Simulation summary

Compound & Space group & System & Functional & Remark & Volume [Å³/atom] & experimental value \\
\hline
monoclinic Ca$_{4}$SbBr$_{5}$ & C2/m & - & r2SCAN & - & 33.6 & - \\
cubic NbIr$_{2}$Al & Fm$\bar{3}$m & - & SOGGA & - & 14.9 & - \\
orthorhombic Ca$_{2}$In & Cmcm & - & LDA & doubtful: the cell's symmetry or starting geometry may have kept it from a lower structure & 30.2 & Ca2In (Pnma): volume = 32.53 Å³/atom (diffraction) \\
Hf2IrPtCu2Al2 & Fmm2 & - & PBEsol & - & 15.4 & - \\
87R-SiC & R3m & +0.8% biaxial strain in the (0001) plane & Tersoff (force field) & - & 10.5 & unstrained SiC (R3m): volume = 10.35 Å³/atom (diffraction) \\
triclinic C$_{18}$H$_{10}$Cl$_{2}$ & P$\bar{1}$ & at 2 GPa & HSE06+D3(BJ) & - & 9.3 & C18H10Cl2 (P-1) at ambient pressure: volume = 10.80 Å³/atom (293 K, diffraction) \\
orthorhombic V$_{6}$Cu$_{3}$Ag & Amm2 & -2% biaxial strain in the (100) plane & r2SCAN & - & 12.8 & - \\
MgCePd2P2 & P-3m1 & - & PBEsol & - & 17.0 & - \\
rhombohedral Fe$_{3}$Ni & R$\bar{3}$m & - & EAM (force field) & - & 11.6 & - \\
monoclinic InAl$_{2}$NSb$_{2}$ & Cm & - & PBEsol & - & 22.3 & - \\
K3BiAs6Se12 & P-3 & +2% uniaxial strain along [1-100] & r2SCAN & - & 30.4 & - \\
KCN & Cc & at 2 GPa & PBEsol+D3(BJ)-ATM & - & 19.3 & - \\
orthorhombic CoPt$_{2}$Cu$_{3}$ & Pmmm & - & r2SCAN & - & 12.8 & - \\
tetragonal CuIn$_{3}$P$_{2}$Te$_{2}$ & P$\bar{4}$m2 & - & PBEsol & - & 27.5 & - \\
tetragonal Nb$_{2}$MoAl & P4/mmm & - & PBEsol & - & 16.5 & - \\
trigonal PtZrMoSe$_{6}$ & P3m1 & - & r2SCAN+rVV10 & - & 22.5 & - \\